1. Sr₃PCl₃ in Pm3̄m, No. 221: PET-OMat-S (machine-learned potential) atomic volume 31.7 Å^3/atom
2. ordered Si₀.₅Sn₀.₅ in R3m, No. 160, under biaxial strain of -1% in the (0001) plane: GFN1-xTB (tight binding) atomic volume 27.1 Å^3/atom
3. ordered Ga₁.₅Al₀.₅O₃ in R3, No. 146, under biaxial strain of +2% in the (0001) plane: LDA atomic volume 9.6 Å^3/atom
4. zinc-blende HfC in F4̄3m, No. 216: GGA-PBE atomic volume 16.0 Å^3/atom
5. Ruddlesden-Popper MnSr₂O₄, -1% uniaxial deformation along [110]: r²SCAN atomic volume 12.8 Å^3/atom [observed: unstrained MnSr2O4 (I4/mmm): volume 12.80 Å³/atom (diffraction)]
6. PbGeO₂S₂ in Cmmm, No. 65: MACE-MPA-0 (machine-learned potential) atomic volume 17.5 Å^3/atom
7. GaLaAs in I4̄m2, No. 119, under biaxial strain of -1% in the (100) plane: PET-OMat-S (machine-learned potential) atomic volume 24.0 Å^3/atom
8. Zr₃SnGe₄ in P3m1, No. 156: PET-MAD-S 1.6 (machine-learned potential) atomic volume 26.8 Å^3/atom
9. rutile-type RuO₂, under biaxial strain of +1.2% in the (001) plane: PET-MAD-S 1.6 (machine-learned potential) atomic volume 10.6 Å^3/atom [observed: unstrained RuO2 (P42/mnm): volume 10.45 Å³/atom (diffraction)]
10. RuHfSr₂O₆ in I4/m, No. 87, +1.6% uniaxial deformation along [100]: SevenNet-l3i5 (machine-learned potential) atomic volume 13.3 Å^3/atom
11. D022-Ga₃Ti in I4/mmm, No. 139, -2% uniaxial deformation along [110]: GGA-PBE atomic volume 15.7 Å^3/atom [observed: unstrained Ga3Ti (I4/mmm): volume 15.67 Å³/atom (diffraction)]
12. CdO in Fm3̄m, No. 225: SCAN atomic volume 13.0 Å^3/atom [observed: volume 12.94 Å³/atom (diffraction)]